We ran r2SCAN+D3(BJ) on C6H6S6 (space group P2_1/c, No. 14) and found that its hole mass (harmonic mean over directions) is 3.474 m_e.
When C7H6ClNO2 (space group P-1) (at 3 GPa) is calculated with DD-r2SCANH, the calculated smallest direct gap is 5.874 eV.
When CaSbS3 (space group R-3, No. 148) is calculated with r2SCAN+D3(BJ), the hole mass (harmonic mean over directions) is 1.849 m_e.
When wadsleyite (Mg2SiO4) (space group Imma, No. 74) (pressure: 10 GPa) is calculated with r2SCAN, the lattice constant a is 5.608 Å, the lattice constant b is 11.26 Å, the lattice constant c is 8.063 Å, the density is 3.672 g/cm³, the mean distance to the nearest neighbour is 1.758 Å and the shortest distance from O to its first shell of neighbours is 1.622 Å. In the lab, Mg2SiO4 (Imma) shows a = 5.689, b = 11.483, c = 8.253 Å (diffraction, on the paper's own axes). In the lab, Mg2SiO4 (wadsleyite, Imma) at ambient pressure shows a density of 3.474 g/cm³.
When VWS3Se (space group P3m1, No. 156) is calculated with r2SCAN+D3(BJ), the elastic constant C13 is 9.94 GPa, the elastic constant C33 is 51.55 GPa, the elastic constant C44 is 14.62 GPa, the largest spin moment on one atom is 0.966 μB and the Poisson's ratio (Hill average) is 0.222.
When ordered Cd0.5Zn0.5O (space group Pmmn, No. 59) is calculated with r2SCAN (remark: doubtful: it includes the strain energy of another functional's geometry), the formation energy is -1.4 eV per atom.
We ran r2SCAN+D3(BJ)-ATM on KRuO3 (space group P2_1/c, No. 14) and found that its largest spin moment on one atom is 0.484 μB.
When InGeTe3 (space group P2_1/m, No. 11) is calculated with HSE06 (remark: doubtful: it includes the strain energy of another functional's geometry), the formation energy is -0.1 eV per atom.
We ran GFN1-xTB (tight binding) on ordered WS1.5Se0.5 (space group Cm, No. 8) (remark: doubtful: it relaxed to a cell whose proportions differ from the given one's by over 8%) and found that its mean electron effective mass is 0.70 electron masses.
When C14H26NiO6 (space group P-1) is calculated with r2SCAN, the net magnetic moment is 0.0 μB per atom.
When Sr2TcO4 (space group I4/mmm, No. 139) is calculated with PBEsol, the formation energy is -2.4 eV per atom.
When Mg2TiPb (space group P4/mmm, No. 123) is calculated with SG4, the volume is 20 Å³ per atom.
When CaGa2Bi2 (space group P6_3/mmc, No. 194) is calculated with HSE06, the density of states within about 0.2 eV of the Fermi level is 0.029 states/eV per atom, the shear modulus (Hill average) is 25.39 GPa, the Young's modulus (Hill average) is 63.05 GPa, the elastic constant C11 is 78.68 GPa, the elastic constant C12 is 25.75 GPa and the elastic constant C13 is 22.76 GPa.
We ran HSE06 on 8H-SiC (space group P63mc) (+1.8% shear strain between [11-20] and [1-100]) and found that its onset of strong absorption (10 per μm) is 5.692 eV, its reflectance at 589 nm is 18.44 %, its refractive index at 589 nm is 2.505, its extinction coefficient at 589 nm is 0.000, its refractive index at 193 nm is 3.581 and its extinction coefficient at 193 nm is 0.490. When unstrained SiC (α, wurtzite, P63mc) is measured, the refractive index is 2.65 (300 K).
When HgSe (space group P6_3mc, No. 186) (using the HgS cell parameters) is calculated with HSE03, the calculated band gap is 0.0 eV. Measurements on unstrained HgSe (F-43m) find a band gap of 0.0 eV (zero-gap material).
When Pt9AuSn2 (space group P4/mmm, No. 123) is calculated with PBEsol, the density of states within about 0.4 eV of the Fermi level is 0.785 states/eV per atom.
We ran HSE06 on Ba2Bi2O7 (space group Imma, No. 74) and found that its calculated smallest direct gap is 1.651 eV.
We ran r2SCAN+SOC on Ti2RuNiBi2 (space group I-42d, No. 122) ((001) in-plane biaxial strain of -0.8%) and found that its volume is 19 Å³ per atom.
When MnRu2Li (space group R-3m, No. 166) (pressure: 6 GPa) is calculated with PBEsol, the change in volume is -2.620 %.
When CaAu2Sn7 (space group I4/mmm, No. 139) (+1.5% [001] uniaxial strain) is calculated with r2SCAN, the density of states within about 0.2 eV of the Fermi level is 0.399 states/eV per atom and the uniaxial stress, positive in tension is 0.648 GPa.
When MnFe5Al4 (space group P4/mmm, No. 123) is calculated with MACE-MPA-0 (machine-learned potential), the volume is 12 Å³ per atom.
When Eu2SnSeTe2 (space group Immm, No. 71) is calculated with r2SCAN, the largest spin moment on one atom is 6.542 μB.
When Cl (space group Pbca, No. 61) (pressure: 8 GPa) is calculated with r2SCAN-L, the mean electron effective mass is 0.96 electron masses.
We ran WC on Ni5S (space group P-1, No. 2) (using the Pd5S cell parameters) (remark: doubtful: the cells may differ in a second way, such as a distortion that only some of them made, so their differences needn't come from the stated change) and found that its density of states within about 0.2 eV of the Fermi level is 1.870 states/eV per atom, its spin polarisation near the Fermi level is -54.86 % and its largest spin moment on one atom is 0.553 μB.
We ran PBEsol on NaGaTe2 (space group P-4m2, No. 115) ((001) in-plane biaxial strain of -1%) and found that its volume is 33 Å³ per atom.
We ran r2SCAN on AgSn2Sb (space group R-3m, No. 166) (P2/m-type order, 50% pairs of dissimilar atoms) (remark: doubtful) and found that its density of states within about 0.4 eV of the Fermi level is 0.414 states/eV per atom and its energy relative to the R-3m order is -0.002 meV/atom.
We ran PBEsol on Li12As2BiP (space group Imm2, No. 44) (uniaxial strain ∥ [010]: -3.6%, transverse dimensions constant) and found that its mean electron effective mass is 0.27 electron masses.
We ran HSE06 on Y2Ir6B (space group Fm-3m, No. 225) ((001) in-plane biaxial strain of -2%) and found that its calculated band gap is 0.0 eV.
We ran DD-r2SCANH on Rb2TiBrCl5 (space group I4mm, No. 107) (+2.25% [110] uniaxial strain) and found that its calculated band gap is 4.6 eV.
When Hf2CrMoN2 (space group Amm2, No. 38) is calculated with AM05 (remark: doubtful), the spin polarisation near the Fermi level is 17.91 %.
We ran SCAN on BaScB2O6 (space group R-3, No. 148) (remark: doubtful: it includes the strain energy of another functional's geometry) and found that its formation energy is -3.0 eV per atom.
We ran r2SCAN on Hf5Ir (space group C2/m, No. 12) and found that its mean distance from the Hf site to its first shell of neighbours is 3.195 Å.